DFT results

According to GGA-PBEsol, the indium gallium zinc oxide InGaZnO$_4$ [#160] ([0001] axis strained by -1.5%, remaining dimensions unchanged) (remark: doubtful) has a directionally averaged hole effective mass (harmonic mean) of 1.048 m₀. At the GGA-PBE level, intermetallic Mn$_2$Fe$_3$PdNi$_4$ [#99] (uniaxial strain ε = +1.5% along [110]) shows a unit-cell parameter a of 2.664 Å, a c-axis length of 17.38 Å, a mass density of 8.333 g/cm³, an average nearest-neighbour interatomic distance of 2.523 Å, a distance from iron to the closest atom in its first coordination shell of 2.498 Å and a longest center-to-vertex distance in the Fe coordination polyhedron of 2.695 Å. At the rSCAN level, B$_2$NAs [#35] (constrained to the B$_2$NP lattice) shows a density of states within about 0.2 eV of the Fermi energy of 0.027 states/eV per atom. According to r²SCAN, wurtzite AlN (uniaxial strain ε = -0.5% along [1-100]) has a calculated minimum direct energy gap of 4.944 eV. When unstrained AlN (adamantine, P63mc) is measured, the band gap is 6.2 eV (300 K). At the MACE-MPA-0 (machine-learned potential) level, PdSc2SnO6 [P-6m2] shows a min. optical phonon freq. at Γ (imag. as negative) of 75.05 1/cm. At the r²SCAN level, a 2D slab of ordered Zr₀.₅Ti₀.₅PCl (biaxial strain ε∥ = +0.5%) (remark: doubtful) shows an electron affinity of 5.67 eV. At the GGA-PBE level, InAlO3 [R-3c] (on the lattice of LaAlO3) shows a min. optical phonon freq. at Γ (imag. as negative) of -138.3 1/cm. According to r²SCAN, Al$_4$PAs$_3$ [#38] has a static relative permittivity of 10.0. According to GGA-PBE, perovskite-type Rh$_3$LaB has a density of states within about 0.2 eV of the Fermi energy of 0.717 states/eV per atom. According to GGA-PBEsol, intermetallic Co$_3$Pt$_2$Ni$_3$ [#99] has a density of states within about 0.2 eV of the Fermi energy of 1.109 states/eV per atom, a degree of spin polarisation around E$_F$ of -63.20 % and a maximum local spin moment of 1.865 Bohr magnetons. At the PW91 level, the mercury zinc sulfide HgZnS$_2$ [#156] ([0001] axis strained by +1.6%, remaining dimensions unchanged) shows a calculated E$_g$ of 0.58 eV. At the bond-order (force field) level, ZnTe [F-43m] (+2.4% biaxial strain in the (001) plane) shows a volume of 27.9 Å³ per atom. Measurements on unstrained ZnTe (F-43m) find a volume of 28.22 Å³/atom (diffraction). According to GGA-PBE, intermetallic Pt$_2$Ga$_3$Sn [#160] has a density of states within about 0.2 eV of the Fermi energy of 0.388 states/eV per atom. At the HSE06@PBE level, MgAg2GeTe4 [I-4] (-0.8% biaxial strain in the (001) plane) (remark: doubtful: the step to a band edge, which was taken from another method's bands, may not hold here) shows a calculated minimum direct energy gap of 1.018 eV. At the r²SCAN level, sulvanite-type Cu3TaSe4 [P-43m] (+2.4% uniaxial strain along [111], other dimensions held) shows an average nearest-neighbour interatomic distance of 2.446 Å, a distance from selenium to the closest atom in its first coordination shell of 2.441 Å and a longest center-to-vertex distance in the Se coordination polyhedron of 2.476 Å. At the LAK level, monoclinic GaAlO$_3$ [#12] shows a calculated E$_g$ of 4.43 eV. When GaAlO3 (alloy, R-3c) is measured, the band gap is 6.45 eV (film, XPS energy-loss onset). At the MACE-MPA-0 (machine-learned potential) level, In5Ga2Sb7 [R3m] shows a formation energy of -0.12 eV per atom. According to r2SCAN+D3(BJ), GaInSe$_2$Te [#160] (constrained to the BiGaSe$_2$Te lattice) has a density of states at the Fermi level of 0.281 states/eV per atom. According to GGA-PBEsol, intermetallic Fe$_5$Pt$_3$Ni$_2$ [#123] has a density of states within about 0.2 eV of the Fermi energy of 0.742 states/eV per atom, a degree of spin polarisation around E$_F$ of -47.83 % and a maximum local spin moment of 2.784 Bohr magnetons. According to GGA-PBEsol, antifluorite SnMg$_2$ [#225] (2 GPa) (remark: without LO-TO splitting) has an ω$_{max}$(Γ) of 231 1/cm. Measurements on SnMg2 (antifluorite, Fm-3m) at ambient pressure find a highest zone-centre phonon of 221 cm⁻¹ (ceramic, 300 K, Raman spectroscopy). At the GGA-PBE level, the lithium manganese germanide Li$_3$MnGe$_4$ [#2] shows a maximum local spin moment of 3.070 Bohr magnetons. According to GGA-PBE, a 2D slab of tungsten molybdenum sulfide WMoS$_4$ has an electron affinity of 4.14 eV. At the GGA-PBE level, the manganese cobalt nickel antimonide Mn$_2$CoNiSb$_2$ [#160] (biaxially strained by +1.6% in the (11-20) plane, cell otherwise fixed) shows a total magnetic moment per atom of 1.17 μ_B/atom. At the DFT-LDA level, the platinum palladium silicide PtPdSi$_2$ [#31] shows a volume of 14.6 Å³ per atom. At the PBE+U level, CaMnBO₄ [Ccc2] shows a maximum local spin moment of 3.880 Bohr magnetons. According to GGA-PBEsol, Ga$_7$P$_6$As [#160] has a directionally averaged hole effective mass (harmonic mean) of 0.228 m₀. At the r²SCAN level, GeC$_5$Si$_2$ [#8] shows an avg. NN distance at the C site (4 neighbors) of 1.806 Å. At the GFN1-xTB (tight binding) level, Ga$_5$P$_2$As$_2$Sb [#160] (biaxially strained by +3% in the (0001) plane, cell otherwise fixed) shows a strain energy E$_s$ of 18.25 meV per atom and a mean in-plane normal stress in the tension-positive convention of 3.720 GPa. At the GGA-PBEsol level, the barium potassium sulfide BaK$_2$S$_2$ [#164] ([11-20] axis strained by +1%, remaining dimensions unchanged) shows an average nearest-neighbour interatomic distance of 3.080 Å, a distance from sulfur to the closest atom in its first coordination shell of 3.038 Å and a longest center-to-vertex distance in the S coordination polyhedron of 3.324 Å. At the rev-vdW-DF2 level, the beryllium lead fluoride BePbF$_4$ [#62] shows an electron effective mass of 0.80 m₀. At the GGA-PBEsol level, pyrite-type PtP$_2$ [#205] (+3% biaxial strain parallel to (001)) shows an electron effective mass of 0.20 m₀. According to GGA-PBEsol, the calcium magnesium telluride CaMgTe$_4$ [#14] has a volume of 32.5 Å³ per atom.